Measurements on unstrained FePd3 (Pm-3m) find a saturation moment per atom of 1.147 μB (experimental moment per unit cell). HSE06 gives L12 FePd<sub>3</sub> (-0.8% [110] uniaxial strain) a magnetic moment of 1.14 μ_B/atom.
PBEsol predicts that SrZrO<sub>3</sub> (Cmcm) (+3.6% [100]/[001] shear strain) has a conduction-band effective mass of 0.61 m0.
r2SCAN gives NaZn<sub>2</sub>AlSe<sub>4</sub> (Aem2) (remark: doubtful: it includes the strain energy of another functional's geometry) a total energy with respect to the I-42m-ordered phase of 19.49 meV per atom.
HSE06 predicts that InBN<sub>2</sub> (P-3m1) has an electronic density of states near the Fermi level (within about 0.2 eV) of 0.166 states/eV per atom.